Calculated properties

| compound | symmetry | system | theory | remark | volume [A^3/atom] | experiment |
|---|---|---|---|---|---|---|
| Zn2CdMgSe3S | No. 8 | - | MACE-MPA-0+D3(BJ) (machine-learned potential) | - | 24 | - |
| Mg6ZnO7 | R-3m | at 2 GPa | PET-OMat-S (machine-learned potential) | - | 10 | - |
| Be2SrP2 | No. 139 | - | SOGGA11 | - | 18 | - |
| Sc2AsSe | No. 123 | - | DFT-HSE06 | - | 20 | - |
| CuSrLiF6 | No. 149 | +0.75% uniaxial deformation along [1-100] | DFT-r2SCAN | - | 13 | - |
| P2Te5 | No. 43 | - | DFT-PBEsol | - | 36 | - |
| Al2Se2S | No. 8 | - | r2SCAN+rVV10 | - | 22 | - |
| Ir2Ru2EuBaGe4 | No. 21 | - | HISS | - | 20 | - |
| La2Y2O | P4/mmm | - | r2SCAN+D3(BJ) | - | 26 | - |
| LaBa3C4 | No. 139 | - | DFT-PBEsol | - | 22 | - |
| Mg2CuAgSb2 | P-4m2 | - | PET-OMAD-S (machine-learned potential) | - | 21 | - |
| Sc2ZrPdPt2 | C2/c | +1% biaxial strain in the (001) plane | SevenNet-0 (machine-learned potential) | - | 20 | - |
| Co2VNbSb2 | No. 115 | - | MACE-MPA-0 (machine-learned potential) | - | 17 | - |
| Cs2PoBr5Cl | No. 107 | - | DFT-PBEsol | - | 36 | - |
| SiGeN2O | P1 | - | DFT-r2SCAN | - | 12 | - |
| TiNbTaSi6 | No. 3 | - | DFT-HSE06 | - | 14 | - |
| SnCdLi2Br6 | No. 146 | - | PET-OMat-S (machine-learned potential) | - | 29 | - |
| MgK2H3F | No. 71 | +1% equibiaxial strain in (001) | DFT-PBEsol | - | 16 | - |
| Cs4KH5 | R-3m | - | SCAN+rVV10 | - | 29 | - |
| Mg2ZnO3 | P3m1 | at 6 GPa | DFT-r2SCAN | - | 11 | - |
| Al2NiIr2Zr3Mg | No. 38 | - | DFT-HSE06 | doubtful: it relaxed to a cell whose proportions differ from the given one's by over 8% | 17 | - |
| Mg4YSc3Ir2 | Amm2 | - | DFT-HSE06 | - | 22 | - |
| SnIn2ZnN4 | No. 82 | - | PBEsol+D3(BJ) | - | 14 | - |
| CoHfGe | No. 129 | - | r2SCAN+rVV10 | - | 15 | - |
| ZnSc2O4 | No. 160 | pressurized to 12 GPa | SOGGA11 | - | 12 | - |
| BiYLa | No. 69 | - | HISS | - | 31 | - |
| Y3AsBi2 | P-3m1 | - | MACE-MPA-0 (machine-learned potential) | - | 29 | - |
| CuGe2As3 | No. 44 | - | PET-MAD-S 1.6 (machine-learned potential) | - | 22 | - |
| Al2Co3V | No. 123 | - | DFT-HSE06 | - | 12 | - |
| In4RbI5 | No. 87 | +2.25% equibiaxial strain in (001) | DFT (LDA) | - | 41 | - |
| wurtzite CdSe | No. 186 | pressurized to 6 GPa | PET-OMat-S (machine-learned potential) | - | 27 | CdSe (P63mc) at ambient pressure: volume = 28.05 Å³/atom (diffraction) |
| gamma′-GaSe | - | -1.5% equibiaxial strain in (0001) | HSE06+D3 | - | 25 | unstrained GaSe (P63/mmc): volume = 24.13 Å³/atom (diffraction) |